{"formula": "SrCoS2O8", "sg": "C2/m, #12", "xc": "DFT (r2SCAN)", "lowest zone-center optical phonon frequency (negative if imaginary) [cm-1]": -171.8}
{"formula": "KTlO2", "sg": "P-3m1, #164", "xc": "DFT-PBEsol", "calculated band gap [eV]": 0.97}
{"formula": "tetradymite-type Sb2SeTe2", "sg": "R-3m", "case": "+4.5% shear strain between [1-100] and [0001]", "xc": "rVV10", "remark": "without LO-TO splitting", "highest-frequency Γ mode without LO–TO splitting [cm-1]": 168, "experiment": "unstrained Sb2SeTe2 (rhombohedral tetradymite-type, R-3m): highest zone-centre phonon = 168 cm⁻¹ (300 K, polarised micro-Raman)"}
{"formula": "GeSi3C3Sn", "sg": "R3m, #160", "xc": "DFT (r2SCAN)", "lowest zone-center optical phonon frequency (negative if imaginary) [cm-1]": 84.85}
{"formula": "Bi2O2Se", "sg": "I4/mmm, #139", "case": "+1% isotropic strain within the (100) plane", "xc": "HISS", "lowest zone-center optical phonon frequency (negative if imaginary) [cm-1]": -36.60}
{"formula": "CdS", "sg": "P3121", "xc": "HISS", "remark": "doubtful: this method may have relaxed the cell to another structure than the given one; without LO-TO splitting", "highest-frequency Γ mode without LO–TO splitting [cm-1]": 311, "experiment": "CdS (F-43m): highest zone-centre phonon = 246 cm⁻¹ (film, 4.1 nm, 100 K, in situ resonant Raman)"}
{"formula": "Ti2Nb2N3", "sg": "I4/mmm, #139", "case": "at the lattice parameters of Ti2Mo2N3", "xc": "DFT (r2SCAN)", "phonon resistivity ρ_ph perpendicular to c at T = 300 K [μΩ-cm]": 27.28, "c-axis electron-phonon resistivity at 300 K [μΩ-cm]": 29.05, "electron-phonon coupling constant λ": 0.627, "mean free path l_e of conduction electrons at 300 K [nm]": 4.224}
{"formula": "SrAuCuGe2", "sg": "I-4m2, #119", "xc": "DFT-PBEsol", "remark": "without LO-TO splitting", "highest-frequency Γ mode without LO–TO splitting [cm-1]": 216}
{"formula": "Ga2Al2PSb3", "sg": "Amm2, #38", "xc": "PET-OMat-S (machine-learned potential)", "lowest zone-center optical phonon frequency (negative if imaginary) [cm-1]": 34.61, "orientation-averaged phonon thermal conductivity at 300 K [W/(m·K)]": 14.29, "orientation-averaged phonon thermal conductivity at 300 K for isotopically pure material [W/(m·K)]": 14.58}
{"formula": "TiMo5IrAg", "sg": "Pmm2, #25", "xc": "DFT-PBEsol", "electronic DOS in a window of about ±0.2 eV centered on the Fermi energy [states/eV per atom]": 1.091, "modulus of rigidity (Hill average) [GPa]": 80.83, "E_VRH [GPa]": 218.8, "ν_H": 0.354, "v_L (polycrystal) [km/s]": 5.641, "aggregate shear-wave velocity V_S [km/s]": 2.684}
{"formula": "FeGa2Se4", "sg": "I-4, #82", "xc": "DFT-PBEsol", "calculated band gap [eV]": 0.00}
{"formula": "CuSc2AsS2", "sg": "I-4m2", "xc": "N12", "average volume per atom [Å3/atom]": 22.4}
{"formula": "CaS3", "sg": "Aea2, #41", "xc": "PBEsol+D3", "lowest zone-center optical phonon frequency (negative if imaginary) [cm-1]": -52.65}
{"formula": "Ba2FeO2F2", "sg": "I4/mmm, #139", "case": "at the lattice parameters of Sr2FeO2F2", "xc": "HSE03", "net magnetic moment μ [Bohr magnetons per atom]": 0.57}
{"formula": "SrTl", "sg": "Pm-3m", "xc": "DFT-PBEsol", "crystallographic density D_x [g cm⁻³]": 7.447, "average nearest-neighbour interatomic distance [Å]": 3.484, "length of lattice vector a [Å]": 4.023, "mean distance between the strontium site and the 8 closest atoms [Å]": 3.484, "experiment": "a = 4.024 Å (CsCl type)"}
{"formula": "SrCuGe", "sg": "P-6m2", "xc": "DFT (LDA)", "electronic DOS in a window of about ±0.2 eV centered on the Fermi energy [states/eV per atom]": 0.615, "avg. Fermi velocity v_F [10⁵ m/s]": 4.631}
{"formula": "MgPd5P", "sg": "P4/mmm, #123", "xc": "DFT-PBEsol", "calculated band gap [eV]": 0.00}
{"formula": "Zn4OTe3", "sg": "P-43m, #215", "xc": "DFT (r2SCAN)", "crystallographic density D_x [g cm⁻³]": 5.847, "average nearest-neighbour interatomic distance [Å]": 2.289, "length of lattice vector a [Å]": 5.724, "mean Te–neighbor distance (4 nearest neighbors) [Å]": 2.639}
{"formula": "pseudobrookite-type Al2TiO5", "case": "-0.75% isotropic strain within the (100) plane", "xc": "DFT (r2SCAN)", "average volume per atom [Å3/atom]": 10.1}
{"formula": "Pb6CdSe7", "sg": "I4/mmm, #139", "xc": "hybrid DFT (HSE06)", "average volume per atom [Å3/atom]": 28.6}
{"formula": "Ca4Bi2O", "sg": "I4/mmm, #139", "case": "strained +6.75% in shear between [001] and [110]", "xc": "DFT-PBEsol", "remark": "without LO-TO splitting", "highest-frequency Γ mode without LO–TO splitting [cm-1]": 313}
{"formula": "CaAuP", "sg": "P6_3/mmc, #194", "xc": "BEEF-vdW", "remark": "without LO-TO splitting", "highest-frequency Γ mode without LO–TO splitting [cm-1]": 219}
{"formula": "Sb2SSeTe", "sg": "P2_1/m, #11", "case": "biaxially strained by +3% in the (010) plane, cell otherwise fixed", "xc": "r²SCAN+rVV10", "calculated band gap [eV]": 0.48}
{"formula": "LaPtP", "sg": "P-6m2, #187", "xc": "WC+SOC", "electronic DOS in a window of about ±0.2 eV centered on the Fermi energy [states/eV per atom]": 0.423, "avg. Fermi velocity v_F [10⁵ m/s]": 3.247}
{"formula": "IF3", "sg": "Cmc2_1, #36", "xc": "HLE17", "remark": "doubtful: the cell's symmetry or starting geometry may have kept it from a lower structure", "calculated minimum direct band gap [eV]": 2.211}
{"formula": "Ta4ZrNbC2N4", "sg": "Cm, #8", "xc": "hybrid DFT (HSE06)", "electronic DOS in a window of about ±0.4 eV centered on the Fermi energy [states/eV per atom]": 0.242, "enthalpy of mixing ΔH_mix from the Pm end members Ta2NbCN2 and Ta2ZrCN2 [meV per atom]": 3.557}
{"formula": "La6In2NO", "sg": "Fm-3m", "xc": "DFT (r2SCAN)", "remark": "without LO-TO splitting", "highest-frequency Γ mode without LO–TO splitting [cm-1]": 342}
{"formula": "Mg3PI3", "sg": "Pm", "xc": "DFT-PBEsol", "average volume per atom [Å3/atom]": 33.8}
{"formula": "Ba2SrInN", "sg": "P4/mmm, #123", "xc": "DFT-PBEsol", "average volume per atom [Å3/atom]": 31.5}
{"formula": "Pd2AuGaSn", "sg": "P3m1, #156", "xc": "MACE-MPA-0 (machine-learned potential)", "remark": "doubtful: the cell is unstable against strain in DFT", "single-crystal elastic constant C11 [GPa]": 114.0, "single-crystal elastic constant C12 [GPa]": 88.96, "single-crystal elastic constant C13 [GPa]": 66.68, "single-crystal elastic constant C33 [GPa]": 173.1, "single-crystal elastic constant C44 [GPa]": -19.12}
{"formula": "PbZnSe2", "sg": "P6_3mc, #186", "xc": "DFT-PBEsol", "harmonic mean of the directional hole effective masses [mₑ]": 0.434}
{"formula": "BaPbHf2O6", "sg": "Cm, #8", "xc": "r²SCAN+rVV10", "m_e* [mₑ]": 0.56}